Q: What does DFT-LDA give for Ti$_{3}$ZrN$_{2}$ (Amm2, no. 38)?
A: The density of states within about 0.4 eV of the Fermi level is 0.556 states/eV per atom.

Q: What does HSE give for cotunnite PbCl$_{2}$?
A: The computed smallest direct gap is 4.259 eV.
Experimentally, it has a band gap of 4.86 eV (probably a direct gap, at an unstated temperature, from optical spectra, on microcrystals embedded in NaCl).

Task: estimate the GGA-PBEsol result for a neutral Au vacancy (site 4 of 4) in Au4Ga3Sn3 (P3m1) (40-atom cell).
Answer: density of states within about 0.4 eV of the Fermi level 0.360 states/eV per atom

Task: estimate the r²SCAN result for an In atom occupying a Sn lattice site (site 1 of 2) in Sn$_{6}$Rh$_{4}$La (I-42m, no. 121) (1 in 18).
Answer: substitution energy -0.33 eV

Q: What does PET-MAD-S 1.6 (machine-learned potential) give for neutral interstitial Sc in Sc$_{6}$As$_{3}$PS$_{2}$ (C2/m, no. 12) (36-atom cell, from the pure elements)?
A: The formation energy is 4.23 eV.

Q: What does HSE give for a C atom occupying a N lattice site (site 4 of 4) in ScYN$_{2}$ (Cmmm, no. 65) (1 in 24)?
A: The computed gap between filled and empty levels is 0.000 eV.

Q: What does TM give for Cd$_{3}$LaMg$_{2}$ (Amm2, no. 38)?
A: The density of states within about 0.4 eV of the Fermi level is 0.542 states/eV per atom.

Q: What does optB86b-vdW give for WV$_{4}$ (0001) (R-3m, no. 166) (13.0 Å film) (remark: doubtful: it includes the strain energy of another functional's geometry)?
A: The surface energy is 3.16 J/m2.